Simulation summary

PBEsol0 gives a neutral Ga vacancy in PdCuGaO4 (Imma) (28-atom cell) (remark: doubtful: the k-mesh, or the interpolation on it, may be too coarse) a calculated largest energy gap near the Fermi level of 1.171 eV and a calculated E_LUMO − E_HOMO of 0.853 eV.
BEEF-vdW predicts that Bi_Sn (site 1 of 3) in Ba₂CuSn₄Zn₃ (C222, orthorhombic) (1 in 12) (remark: doubtful: it includes the strain energy of another functional's geometry) has an energy of substitution of 0.1 eV.
MACE-MPA-0 (machine-learned potential) predicts that iron germanide (FeGe) (Pm-3m, cubic) has a polycrystalline longitudinal elastic wave velocity v_l of 5.725 km s⁻¹, a transverse sound velocity v_t of the polycrystalline aggregate of 2.825 km s⁻¹ and a θ_D from elastic constants of 415.9 K. When FeGe (cubic B20, P213) is measured, the Debye temperature is 390 K (single crystal, calorimetric, low-temperature specific heat).
vdW-DF3-opt2 predicts that the (10-11) face of AlB2-type scandium diboride (8.5 Å film) has a work function φ of 4.1 eV. Measurements on ScB2 (P6/mmm) find a work function of 2.9 eV (Richardson constant 4.6, thermionic emission).
PET-OMat-S+D3(BJ) (machine-learned potential) predicts that SSe₂Sr₃ (P-3m1, trigonal) has an E_f of -2.2 eV per atom.
rVV10 gives NbSeTi (P4/nmm, tetragonal) an incompressibility of 67 GPa.
DFT (PBEsol) predicts that the (110) face of Cu₂InZr (Fm-3m, cubic) (9.0 Å film) has a work function φ of 4.5 eV.
hybrid DFT (HSE06) predicts that the (110) surface of Ba2Au (Fd-3m) (11.6 Å film) (remark: doubtful: it includes the strain energy of another functional's geometry) has an E_surf of 0.4 J/m^2.